When NiCuO$_{6}$ in R$\bar{3}$ is calculated with MACE-MPA-0 (machine-learned potential) (remark: without LO-TO splitting), the ω$_{max}$(Γ) is 568 1/cm.
We ran DFT-PBEsol on Cu$_{5}$Sn in R32 and found that its formation energy is 0.00 eV per atom.
We ran PBEsol0 on Ga4TeSe3 in Cm and found that its calculated lowest direct bandgap is 2.089 eV.
We ran DFT-PBEsol on monoclinic Ba$_{2}$BiTaO$_{6}$ (under uniaxial strain of -4.5% in the [010] direction, other dimensions fixed) and found that its uniaxial tensile stress (negative in compression) is -10.67 GPa.
When Hf$_{2}$SnS$_{5}$Se in P3m1 (under biaxial strain of +3% in the (0001) plane) is calculated with r²SCANh, the calculated E$_{gap}$ is 1.65 eV.
When Cu$_{2}$SnSb in P$\bar{6}$m2 is calculated with AM05, the electronic DOS in a window of about ±0.2 eV centered on the Fermi energy is 0.381 states/eV per atom.
We ran DFT-r2SCAN on Co$_{2}$Ni$_{2}$Cu$_{3}$ in Imm2 (at p = 8 GPa) and found that its electronic DOS in a window of about ±0.2 eV centered on the Fermi energy is 0.745 states/eV per atom, its spin polarization P close to the Fermi level is -59.61 % and its maximum site-projected spin moment is 1.883 μ_B.
We ran GW (G0W0@PBE) on SrCl$_{2}$ in P6$_{3}$/mmc and found that its calculated E$_{gap}$ is 6.00 eV. As measured, SrCl2 (Fm-3m) has a band gap of 7.5 eV (Cl K and L2).